| Compound | Symmetry | System | Functional | Remark | Result | lab value |
|---|---|---|---|---|---|---|
| alpha-GaAsO4 | P3121 | +3% biaxial strain in the (11-20) plane | DFT (PBE) | - | volume 15 Å³/atom | unstrained GaAsO4 (P3121): volume = 13.63 Å³/atom (293 K, diffraction) |
| Ge₄PbC₃ | P3m1, #156 | on the lattice of Ge4SnC3 | DFT (r2SCAN) | - | density of states N(E) averaged over approximately EF ± 0.2 eV 0.200 states/eV per atom | - |
| MoVF₆Cl₂ | Fm-3m, #225 | - | LAK | not the ground state | magnetic moment 0.4 μ_B/atom | - |
| BSbO₄ | I4₁/amd, #141 | - | r2SCAN+D3(BJ) | - | volume 9 Å³/atom | - |
| AlNbO₄ | P-4m2, #115 | - | DFT-LDA | - | theoretical bandgap energy 2.2 eV | - |
| Ag₂InScO₄ | P-3m1, #164 | - | DFT (PBE) | doubtful | hole eff. mass (directional harmonic avg.) 0.715 m0 | - |
| HfNi₁₂Ga₃ | P4/mmm, #123 | - | DFT-LDA | - | max. atomic spin moment ms 0.000 μ_B | - |
| Ruddlesden-Popper Sr₂SnO₄ | I4/mmm, #139 | - | DFT (PBE) | - | theoretical minimum direct energy gap 2.577 eV | Sr2SnO4 (Cmce): optical gap = 4.6 eV (roughly, at an unstated temperature, by optical absorption) |
| In2SbAlN4 | I-4 | - | DFT (PBEsol) | - | lowest ω_opt(Γ) (< 0 if imaginary) 73.79 cm-1 | - |
| La₂TiNiS₆ | Fm-3m, #225 | - | DFT (r2SCAN) | - | density of states N(E) averaged over approximately EF ± 0.2 eV 0.295 states/eV per atom | - |
| BaSrHfTiO6 | Pmmm | +2% biaxial strain in the (100) plane | DFT (PBEsol) | - | effective mass of electrons 0.63 m0 | - |
| Ge₂SbGaTe₅ | P3m1, #156 | +1% biaxial strain in the (0001) plane, other dimensions held | DFT-LDA | doubtful | density of states N(E) averaged over approximately EF ± 0.2 eV 0.255 states/eV per atom | - |
| MoB2 | P63/mmc | at 8 GPa | DFT (PBEsol) | - | lattice parameter a 2.972 Å; lattice constant c 13.78 Å; crystal density 7.405 g/cm3; average nearest-neighbor distance ⟨dNN⟩ 1.914 Å; distance from boron to the closest atom in its first coordination shell 1.716 Å; longest B–X distance (X = first-shell neighbor) 1.830 Å | MoB2 (phase not stated) at ambient pressure: density = 8 g/cm³ |
| bixbyite Gd₂O₃ | - | - | DFT (PBEsol) | - | lattice parameter a 10.72 Å; crystal density 7.816 g/cm3; average nearest-neighbor distance ⟨dNN⟩ 2.280 Å | a = 10.811 Å (293 K, diffraction), density = 7.41 g/cm³ (288 to 298 K) |
| ZrGe₂SiO₈ | Pmmm, #47 | - | SevenNet-l3i5 (machine-learned potential) | - | volume 10 Å³/atom | - |
| Gd₂AsP₅ | C2/m, #12 | - | PBE+U | - | lattice parameter a 11.00 Å; b-axis lattice constant 7.472 Å; lattice constant c 7.977 Å; cell angle beta (conventional cell) 104.2 degrees | - |